Crystal	Symmetry	System	Functional	Remark	Result	measured
tetragonal Cs₂PbCl₂At₂	#139	external pressure of 6 GPa	r2SCAN meta-GGA	-	length of lattice vector a 5.363 Å; lattice parameter c 17.73 Å; mass per unit volume 6.276 g/cm^3; avg. NN distance rNN 3.041 Å; minimum first-shell coordination distance d_min of Cs 3.451 Å; longest Cs–neighbour distance in the first coordination sphere 3.921 Å	-
IrRh3	P-6m2	-	r2SCAN meta-GGA	-	length of lattice vector a 2.709 Å; lattice parameter c 8.740 Å; mass per unit volume 14.97 g/cm^3; avg. NN distance rNN 2.687 Å	-
rhombohedral MgY₄Zn₂Al	#166	-	r2SCAN meta-GGA	-	length of lattice vector a 5.143 Å; lattice parameter c 25.29 Å; mass per unit volume 4.625 g/cm^3; avg. NN distance rNN 3.094 Å	-
Hf2PtSe3STe2	Cm	+2% biaxial strain in the (001) plane	r2SCAN+D3(BJ)	-	length of lattice vector a 19.39 Å; b 3.871 Å; lattice parameter c 6.219 Å; mass per unit volume 7.661 g/cm^3; avg. NN distance rNN 2.591 Å; minimum first-shell coordination distance d_min of Te 2.690 Å	-
monoclinic NaO₃	#4	external pressure of 20 GPa	r2SCAN meta-GGA	doubtful: the cell's symmetry or starting geometry may have kept it from a lower structure	length of lattice vector a 4.061 Å; b 3.185 Å; lattice parameter c 5.889 Å; mass per unit volume 3.247 g/cm^3; relative change in volume ΔV/V0 -30.08 %	-
rhombohedral Zr₃N₂	#167	-	r2SCAN meta-GGA	-	length of lattice vector a 5.647 Å; lattice parameter c 15.71 Å; mass per unit volume 6.928 g/cm^3; avg. NN distance rNN 2.267 Å	-
monoclinic Sc₂CrN₃	#12	-	DFT (PBEsol)	-	length of lattice vector a 13.35 Å; b 3.095 Å; lattice parameter c 6.112 Å; mass per unit volume 4.971 g/cm^3; avg. NN distance rNN 2.104 Å; β (conventional cell) 103.3 °	-
cubic double perovskite Ba₂ZnWO₆	-	-	r2SCAN meta-GGA	-	length of lattice vector a 8.138 Å; mass per unit volume 7.640 g/cm^3; avg. NN distance rNN 2.143 Å	a = 8.122 Å (experimental value quoted from Iwakura et al.)